Simulation summary

(001) PbVO₃Cl surface in Pnma, No. 62, 10.7 Å thick film | HSE06 | calculated energy gap: 3.1 eV; vs experiment: bulk PbVO3Cl (Pnma): band gap = 2.25 eV (powder, diffuse reflectance)
hexagonal cesium vanadium trichloride | HSE06 (remark: not the ground state) | calculated energy gap: 3.3 eV
NbMo intermetallic, (110) film, t ≈ 9 Å, outermost Nb atoms replaced with Ti | BEEF-vdW | calculated energy gap: 0.0 eV
LaYGa2 in P4/mmm, (110) surface, 10.2 Å film | HSE06 | calculated energy gap: 0.0 eV